sinoite (Si2ON2) by hybrid DFT (HSE06) → calculated band gap 6.58 eV
ICl [P21/c] by PBE0 (remark: it relaxed far from the starting structure) → calculated band gap 3.82 eV
pyrochlore La2Hf2O7 [Fd-3m, no. 227] by rev-vdW-DF2 → calculated band gap 4.22 eV; vs expt.: La2Hf2O7 (pyrochlore, Fd-3m): optical gap 5.55 eV (film, indirect, annealed at 950 C, transmittance Tauc plot)
Cr23C6 [Fm-3m, no. 225] by revPBE+D3 → calculated band gap 0.00 eV; vs expt.: band gap 0 eV (metallic, no gap)
cubic Sc2O3, structure from r2SCAN relaxation by PBE0 → calculated band gap 6.45 eV; vs expt.: band gap 5.7 eV
gamma-Ag2WO4 [Fd-3m, no. 227] by vdW-DF2 → calculated band gap 1.60 eV; vs expt.: band gap 3.21 eV (powder, diffuse reflectance)
alunite (KAl3(SO4)2(OH)6) by rev-vdW-DF2 → calculated band gap 5.59 eV
ZnS2 [Pa-3, no. 205], structure from r2SCAN relaxation by QSGW → calculated band gap 3.17 eV; vs expt.: band gap 2.7 eV
K2Si4O9 wadeite by r2SCANh → calculated band gap 6.50 eV
berndtite (SnS2) [P-3m1, no. 164], structure relaxed with r2SCAN+rVV10 by DD-RSH-CAM with spin-orbit coupling → calculated band gap 2.69 eV; vs expt.: band gap 2.25 eV (2H polytype, hexagonal layered, single crystal, 300 K, FTIR optical absorption)
B1 CaS by B3LYP → calculated band gap 3.93 eV; vs expt.: band gap 4.52 eV (cubic, single crystal, indirect, optical absorption)
ErPdSb [F-43m, no. 216] by HSEsol (remark: 4f levels left out) → calculated band gap 0.43 eV; vs expt.: band gap 0.28 eV (polycrystal, Arrhenius slope of high-temperature resistivity)